Calculated properties

| crystal | space group | system | theory | remark | result | measured |
|---|---|---|---|---|---|---|
| trigonal NaLi₂YP₂ | P3̄m1, no. 164 | at the lattice parameters of NaLi₂AcP₂ | PBEsol | - | elastic stiffness c33 7.21 GPa; elastic stiffness c44 33.99 GPa; ν (Hill average) -0.064; polycrystalline P-wave velocity 4.170 km s⁻¹; polycrystalline transverse sound velocity 3.036 km s⁻¹; Θ_D (elastic) 360.9 K | - |
| Rb2PdH6 | Fm-3m | +1% biaxial strain in the (001) plane, other dimensions held | G0W0+BSE | - | binding energy E_b of the lowest-energy direct exciton 1.408 eV; refractive index at λ = 589 nm from the Bethe–Salpeter equation 1.757 | - |
| monoclinic HgMg₂Zn₂SeTe₄ | Cm, no. 8 | - | r2SCAN | - | lattice parameter a 36.12 angstrom; b 4.416 angstrom; c-axis lattice parameter 7.685 angstrom; calculated density 5.265 g/cc; average distance from each atom to its closest neighbor 2.656 angstrom; interaxial angle β in the conventional cell 93.77 ° | - |
| Cs2KNiF6 | Fm-3m | - | TM | - | near-Fermi-level density of states (DOS, window half-width ≈ 0.2 eV) 0.531 states/eV per atom; spin polarisation in the vicinity of the Fermi level 100 %; highest spin moment of any atom 0.880 μB | - |
| C9H5N | P-1 | +0.75% biaxial strain in the (001) plane | rVV10 | - | volume per atom 11 Å³/atom | unstrained C9H5N (P-1): volume = 11.28 Å³/atom (120 K, diffraction) |
| LiMnIrO6 | P312 | - | PET-OMat-S (machine-learned potential) | - | volume per atom 11 Å³/atom | - |
| hexagonal IrGa | P6₃/mmc, no. 194 | - | rSCAN | - | formation energy from the elements -0.2 eV per atom | IrGa (Pm-3m): formation enthalpy = -86.6 kJ/mol, or -0.4488 eV/atom (298 K, direct synthesis calorimetry) |
| C12O12Ru4S4 | I-43m | at 4.5 GPa | rVV10 | doubtful | direction-averaged hole mass m_h (harmonic mean) 3.598 m_e | - |
| tetragonal Pd₁₂AuPb₃ | P4/mmm, no. 123 | - | vdW-DF-cx | - | theoretical band gap 0.0 eV | - |
| cubic FeNi₃S₄ | P4̄3m, no. 215 | - | PBEsol+DMFT | - | maximum dynamically screened moment of a d shell in the paramagnetic state 0.620 μB; largest equal-time local magnetic moment of any d shell 1.896 μB; quasiparticle mass renormalisation 1.548 | - |
| orthorhombic BN | Fmm2, no. 42 | shear strain of +4.5% between the [100] and [010] directions | rev-vdW-DF2 | - | direction-averaged hole mass m_h (harmonic mean) 0.925 m_e; E_strain 0.647 meV/atom; shear stress 0.513 GPa | - |
| corundum-type In2O3 | R-3c | - | vdW-DF3-opt2 | - | theoretical direct band gap 1.041 eV | In2O3 (Ia-3): band gap = 2.6 eV |
| cubic Cr₃Au | Pm3̄n, no. 223 | at the lattice parameters of V₃Au | HSE03 | - | theoretical band gap 0.0 eV | - |
| cubic NaMoF₆ | Fm3̄m, no. 225 | - | PBEsol | doubtful: the average over energy may be far from the value at the Fermi level itself, and can even change the other way | near-Fermi-level density of states (DOS, window half-width ≈ 0.2 eV) 0.978 states/eV per atom | - |
| AuRhSe2 | P63/mmc | - | SevenNet-0 (machine-learned potential) | - | K_0 87 GPa | - |
| orthorhombic TaFeIrNi | Pmmm, no. 47 | - | LDA | - | near-Fermi-level density of states (DOS, window half-width ≈ 0.2 eV) 0.786 states/eV per atom; Fermi velocity averaged over the Fermi surface 3.008 10⁵ m/s; spin polarisation in the vicinity of the Fermi level -22.64 %; Hill-averaged shear modulus G_H 146.1 GPa; Young's modulus (Voigt–Reuss–Hill average) 372.5 GPa; highest spin moment of any atom 1.379 μB | - |
| cubic VRu₂Ga | Pm3̄m, no. 221 | - | PET-MAD-S 1.6 (machine-learned potential) | - | polycrystalline transverse sound velocity 3.205 km s⁻¹; Θ_D (elastic) 447.6 K | - |
| cubic SrMnSn₃ | Pm3̄m, no. 221 | - | r2SCAN | not the ground state | theoretical band gap 0.0 eV | - |
| monoclinic Cd₄S₃Te | Pm, no. 6 | - | CAM-B3LYP | - | theoretical band gap 3.8 eV | - |
| tetragonal Au₅Zn₄Ge | P4/mmm, no. 123 | - | r2SCAN | - | volume per atom 16 Å³/atom | - |
| orthorhombic Hf₄InGa | Cmmm, no. 65 | +1.2% strain applied along the [010] axis | SCAN+rVV10 | - | near-Fermi-level density of states (DOS, window half-width ≈ 0.2 eV) 0.376 states/eV per atom | - |
| orthorhombic TaWV₂S₈ | Pmm2, no. 25 | ferromagnetically ordered | rev-vdW-DF2 | - | formation energy from the elements -1.0 eV per atom | - |
| Hg3ZnS4 | Amm2 | - | Stillinger-Weber (force field) | - | K_0 69 GPa | - |
| trigonal V₂WS₄Te₂ | P3m1, no. 156 | at the lattice parameters of Ta₂WS₄Te₂ | r2SCAN+D3(BJ) | - | near-Fermi-level density of states (DOS, window half-width ≈ 0.2 eV) 0.349 states/eV per atom; spin polarisation in the vicinity of the Fermi level 36.67 %; highest spin moment of any atom 1.175 μB | - |
| orthorhombic Y₃Lu₃Al₂N | Fmm2, no. 42 | - | HISS | - | volume per atom 24 Å³/atom | - |
| cubic RbCaRhF₆ | F4̄3m, no. 216 | - | r2SCAN | - | effective mass of electrons 1.83 m_e | - |
| Ba2ZnO3 | Immm | +2% uniaxial strain along [100] | HSE06 | - | effective mass of electrons 0.62 m_e | - |
| γ-PbGe₄O₉ | - | +1.2% strain applied along the [100] axis | r2SCAN | - | volume per atom 13 Å³/atom | unstrained PbGe4O9 (C2): volume = 12.59 Å³/atom (diffraction) |
| tetragonal BaLaFe₄O₇ | I4̄, no. 82 | - | SevenNet-l3i5 (machine-learned potential) | - | minimum optical phonon frequency ω_min at the Γ point (imaginary modes negative) -75.27 cm⁻¹ | - |
| tetragonal KAlSe₂ | I4/mcm, no. 140 | -1.2% (001) biaxial strain | PBEsol | doubtful | direction-averaged hole mass m_h (harmonic mean) 0.757 m_e | - |
| tetragonal CrMoN₂ | P4/mmm, no. 123 | 9 GPa | PBEsol | - | relative volume variation -2.689 % | - |
| MoAu5 | P2/m | +0.8% biaxial strain in the (001) plane | PBEsol+DMFT | - | maximum dynamically screened moment of a d shell in the paramagnetic state 2.039 μB; largest equal-time local magnetic moment of any d shell 2.663 μB | - |